First-principles data

BaYTe₂ in R3̄m, #166 | r2SCAN | room-temperature resistivity 29.5 μΩ-cm
SrMg₂Hf₂O₇ in I4/mmm, #139 | PBEsol+U | CBM effective mass 0.51 mₑ
NaLi₂AsBr₆ in R3̄, #148 | PBEsol+D3(BJ) | E_f -1.42 eV/atom
BaTeO3 in P21/m | HSE06 | calculated smallest valence-to-conduction band gap at the same k-point 3.913 eV; vs lab value: smallest direct gap = 3.8 eV (powder, diffuse reflectance)
BeGeSb₂ in I4̄2d, #122 | HSE06 | calculated smallest valence-to-conduction band gap at the same k-point 0.934 eV | hole effective mass m_h* harmonically averaged over directions 0.154 mₑ
ZrMoSe4 in Pmmn, on the lattice of ZrMoS4 | rVV10 (remark: without LO-TO splitting) | highest optical phonon frequency at Γ 299 cm⁻¹
ordered Zr₀.₅Ti₀.₅C in P3̄m1, #164, keeping the ZrTiN₂ lattice | r2SCAN | electronic density of states near the Fermi level (within about 0.2 eV) 0.146 states/eV per atom
Nb₄Ru₃Mo₂ in P3̄m1, #164 | PBEsol (remark: without LO-TO splitting) | highest optical phonon frequency at Γ 234 cm⁻¹